Calculated properties

Q: What does DFT-LDA give for RbKCaPbO4 (P2/m) (remark: doubtful)?
A: The average electronic part of the relative permittivity is 4.314 and the n∞ (orientational average) is 2.077.

Q: What does GFN1-xTB (tight binding) give for wurtzite InP (under biaxial strain of -4.5% in the (10-10) plane)?
A: The energy relative to the unstrained structure is 39.70 meV per atom and the average in-plane stress (tensile positive) is -5.318 GPa.

Q: What does HSE06+BSE give for GeGa2O4 (Ama2) (+2% biaxial strain in the (010) plane)?
A: The lowest direct exciton binding energy is 0.625 eV, the optical gap (lowest bright exciton) is 3.989 eV and the index of refraction at 589 nm (excitons included) is 2.097.

Task: estimate the SevenNet-0 (machine-learned potential) result for Ti2SiGeO8 (I-4m2).
Answer: volume per atom 10.4 A^3/atom

Task: estimate the PET-MAD-S 1.6+D3(BJ) (machine-learned potential) result for gallium aluminum nitride (GaAl2N3) (Imm2) (under biaxial strain of -2% in the (001) plane).
Answer: volume per atom 10.4 A^3/atom

Task: estimate the r2SCAN+D3(BJ) result for scandium lutetium telluride (ScLuTe3) (Cmc2_1).
Answer: lowest zone-center optical phonon frequency (negative if imaginary) 40.84 cm^-1

Task: estimate the r2SCAN meta-GGA result for intermetallic Nb5Cr (Cmmm).
Answer: lowest zone-center optical phonon frequency (negative if imaginary) 124.7 cm^-1

Q: What does r2SCAN+D3(BJ) give for InGaGe2O7 (Imma)?
A: The ΔEf is -1.83 eV atom⁻¹.

Q: What does HSE06 hybrid DFT give for Ba2ZrGeO6 (P4/mmm) (on the lattice of Ba2ZrSnO6)?
A: The mean distance to the closest neighbouring atom is 2.176 Å and the average Ge-site bond length (6 nearest neighbors) is 2.021 Å.

Task: estimate the DFT (PBEsol) result for In2AlNSb2 (P3m1) (at 2 GPa) (remark: doubtful: the result may have an error that comes from the set-up or the analysis).
Answer: basal-plane resistivity due to electron-phonon scattering at 300 K 106.5 μΩ cm, ρc (phonon-limited, 300 K) 186.4 μΩ cm, λep 0.581 and electronic mean free path at T = 300 K 4.259 nm

Q: What does r2SCAN meta-GGA give for intermetallic Ti2MoAu (Fm-3m)?
A: The density of states within about 0.2 eV of the Fermi energy is 0.924 states/eV per atom and the mean Fermi velocity ⟨vF⟩ is 3.152 10⁵ m/s.

Q: What does r2SCAN meta-GGA give for YNi4Sn (Cmmm)?
A: The volume per atom is 15.0 A^3/atom.

Q: What does HSE06 hybrid DFT give for In5As4Sb (R3m) (uniaxially strained by +1.5% along [11-20], zero transverse strain)?
A: The calculated band gap is 0.00 eV.

Task: estimate the HISS result for intermetallic IrAg7 (Fm-3m).
Answer: calculated band gap 0.00 eV

Task: estimate the r2SCAN meta-GGA result for Ti4RhCu (Cmmm).
Answer: unit cell dimension a 4.285 Å, lattice parameter b 9.941 Å, lattice parameter c 4.285 Å, crystal density 6.512 g/cc and mean distance to the closest neighbouring atom 2.672 Å

Task: estimate the WC result for lithium scandium iridium antimonide (LiScIrSb) (F-43m).
Answer: calculated band gap 0.86 eV

Q: What does rVV10 give for ScGeSbTe4 (R3m) (remark: without LO-TO splitting)?
A: The maximum zone-center phonon frequency (no LO-TO splitting) is 223 cm^-1.

Q: What does HISS+SOC give for bismuth gallium aluminum antimonide (Bi2Ga2AlSb5) (R3m) (lattice fixed to that of In2Ga2AlSb5)?
A: The calculated band gap is 0.00 eV.

Q: What does MS2 give for CuSbSiTe4 (I-4) (remark: doubtful: it includes the strain energy of another functional's geometry)?
A: The ΔEf is 0.08 eV atom⁻¹.

Q: What does BEEF-vdW give for Ti2SSe3 (Pm) (+1.5% uniaxial strain along [100])?
A: The volume per atom is 23.5 A^3/atom.

Task: estimate the MACE-MPA-0+D3(BJ) (machine-learned potential) result for CdZn5S4Se2 (P3m1).
Answer: lowest zone-center optical phonon frequency (negative if imaginary) 28.33 cm^-1

Q: What does HISS give for SrSc2O4 (Ama2)?
A: The calculated Eg^dir is 5.823 eV.

Task: estimate the r2SCAN meta-GGA result for Fr2WOCl5 (I4mm) (remark: without LO-TO splitting).
Answer: maximum zone-center phonon frequency (no LO-TO splitting) 971 cm^-1

Task: estimate the WC result for Cs2AgBiCl6 double perovskite (Fm-3m) (remark: without LO-TO splitting).
Answer: maximum zone-center phonon frequency (no LO-TO splitting) 273 cm^-1
Measurements on it find a highest zone-centre phonon of 280 cm⁻¹ (single crystal, Raman spectroscopy at 532 nm).

Q: What does PET-MAD-S 1.6 (machine-learned potential) give for CsIrS2 (R-3m)?
A: The lowest zone-center optical phonon frequency (negative if imaginary) is 57.72 cm^-1.

Q: What does r2SCAN-L give for Ga2Al2BN5 (R3m)?
A: The volume per atom is 10.0 A^3/atom.

Q: What does r2SCAN meta-GGA give for intermetallic Fe3CoPd2 (P4/mmm) (remark: without LO-TO splitting)?
A: The maximum zone-center phonon frequency (no LO-TO splitting) is 264 cm^-1.

Task: estimate the HSE06 hybrid DFT result for Hg2SnSiSb4 (I-4).
Answer: ΔEf 0.03 eV atom⁻¹

Q: What does DFT (PBEsol) give for SrCu2Sn (R-3m)?
A: The Debye temperature from elastic constants is 250.5 K.

Task: estimate the GAM result for potassium iridium selenide (KIrSe2) (P-3m1).
Answer: Debye temperature from elastic constants 244.7 K

Q: What does BEEF-vdW give for NaAcSeTe (R3m) (remark: without LO-TO splitting)?
A: The maximum zone-center phonon frequency (no LO-TO splitting) is 144 cm^-1.

Task: estimate the DFT-LDA result for cesium magnesium bismuth bromide (CsMgBiBr6) (P312).
Answer: electron effective mass 0.89 mₑ